SbPS4 (P-1): theory against experiment

Volume. Calculations give 25.64 Å³/atom with r²SCAN+rVV10. In the lab it is 25.58 Å³/atom (293 K, diffraction).